First-principles data

rev-vdW-DF2 run on NbReS2Te2 (space group Pmn21), +1.2% biaxial strain in the (001) plane finished: mean atomic volume = 22.4 Å³/atom
PET-MAD-S 1.6 (machine-learned potential) run on TiPtSi2 (space group Pmn21, no. 31), +3% (001) biaxial strain finished: mean atomic volume = 16.0 Å³/atom
MACE-MPA-0 (machine-learned potential) run on anti-CdI2-type dititanium monoxide finished: mean atomic volume = 12.2 Å³/atom
optB88-vdW run on wurtzite InN (space group P63mc) finished: mean atomic volume = 16.3 Å³/atom; vs measured: volume 15.39 Å³/atom (diffraction)
DFT (PBE) run on GeZrO4 (space group P-4m2, no. 115) finished: mean atomic volume = 11.1 Å³/atom; vs measured: GeZrO4 (I41/a): volume 10.41 Å³/atom (diffraction)
DFT (PBEsol) run on MgSO4 (space group Cmcm), -2.25% uniaxial strain along [010] finished: mean atomic volume = 10.9 Å³/atom; vs measured: unstrained MgSO4 (Cmcm): volume 11.03 Å³/atom (300 K, diffraction)
MACE-MPA-0 (machine-learned potential) run on ordered InAs0.5Sb0.5 (space group R3m, no. 160) finished: mean atomic volume = 32.9 Å³/atom
DFT (PBEsol) run on CuAl3 (space group Pm-3m, no. 221) finished: mean atomic volume = 14.8 Å³/atom
rigid-ion Morse (force field) run on ordered Ge0.25Si0.75O2 (space group P3, no. 143), under 6 GPa pressure finished: mean atomic volume = 15.2 Å³/atom
DFT (r2SCAN) run on ordered W0.25Mo0.75Si2 (space group C2/m, no. 12), +1.6% (001) biaxial strain finished: mean atomic volume = 13.7 Å³/atom
DFT (LDA) run on MgMn2Se4 (space group Fd-3m, no. 227), NSP calculation finished: mean atomic volume = 19.0 Å³/atom
DFT (PBEsol) run on Ba2BiTaO6 (space group P4/mmm, no. 123) finished: mean atomic volume = 15.8 Å³/atom
SevenNet-0 (machine-learned potential) run on CoNiSn (space group P3m1) finished: mean atomic volume = 13.8 Å³/atom; vs measured: CoNiSn (P63/mmc): volume 12.76 Å³/atom (diffraction)
rev-vdW-DF2 run on NiSb2 (space group Pnnm), +1.6% biaxial strain in the (010) plane finished: mean atomic volume = 22.7 Å³/atom; vs measured: unstrained NiSb2 (Pnnm): volume 19.00 Å³/atom (diffraction)
Stillinger-Weber (force field) run on ordered Cd0.75Hg0.25Te (space group Pm, no. 6), -3% strain applied along the [010] axis finished: mean atomic volume = 33.5 Å³/atom
PET-OMAD-S (machine-learned potential) run on four-layer hexagonal barium ruthenium trioxide, +3% (0001) biaxial strain finished: mean atomic volume = 13.8 Å³/atom; vs measured: unstrained BaRuO3 (R-3m): volume 13.78 Å³/atom (diffraction)
DFT (PBE) run on BaPbH6 (space group R-3m, no. 166), under 12 GPa pressure finished: mean atomic volume = 11.0 Å³/atom
DFT (r2SCAN) run on double perovskite LiBa2ReO6 (space group Fm-3m, no. 225) finished: mean atomic volume = 13.4 Å³/atom
DFT (PBEsol) run on rock-salt indium monoantimonide (space group Fm-3m, no. 225), +0.5% strain applied along the [111] axis finished: mean atomic volume = 27.5 Å³/atom; vs measured: unstrained InSb (F-43m): volume 33.98 Å³/atom (diffraction)
PET-OMat-S (machine-learned potential) run on InF3 (space group R-3c) finished: mean atomic volume = 16.2 Å³/atom; vs measured: volume 15.19 Å³/atom (diffraction)
PET-OMat-S+D3(BJ) (machine-learned potential) run on ZrWAg2S4 (space group P3m1, no. 156), under 1.5 GPa pressure finished: mean atomic volume = 18.0 Å³/atom
DFT (PBEsol) run on CdZrF6 (space group R-3m) finished: mean atomic volume = 9.9 Å³/atom
GFN1-xTB (tight binding) run on Ga3AlO6 (space group Cm), -1.6% biaxial strain in the (100) plane finished: mean atomic volume = 11.0 Å³/atom
PBE+U run on Sb2Ni2Ga2O9 (space group Pbam, no. 55) finished: mean atomic volume = 13.6 Å³/atom
r2SCAN+D4 run on Mg2InAlO5 (space group P63/mmc) finished: mean atomic volume = 11.2 Å³/atom
DFT (LDA) run on Hf2IrAgSn2 (space group R3m, no. 160), -1.6% strain applied along the [1-100] axis finished: mean atomic volume = 20.6 Å³/atom
DFT (LDA) run on TiReS3Se (space group P3m1, no. 156) (remark: doubtful) finished: mean atomic volume = 17.4 Å³/atom
MACE-MPA-0+D3(BJ) (machine-learned potential) run on ordered GaP0.75As0.25 (space group Amm2, no. 38) finished: mean atomic volume = 20.9 Å³/atom
DFT (PBEsol) run on zinc-blende niobium(III) nitride (space group F-43m, no. 216) finished: mean atomic volume = 13.1 Å³/atom; vs measured: NbN (Fm-3m): volume 10.47 Å³/atom (diffraction)
DFT (PBEsol) run on ordered Ga1.5Al0.5NP (space group P3m1, no. 156), +1% (11-20) biaxial strain finished: mean atomic volume = 15.6 Å³/atom
DFT (PBEsol) run on ordered CoPtGe0.5Si1.5 (space group Pm, no. 6) finished: mean atomic volume = 13.4 Å³/atom
vdW-DF-C09 run on LiFeN (space group P63mc, no. 186) finished: mean atomic volume = 10.5 Å³/atom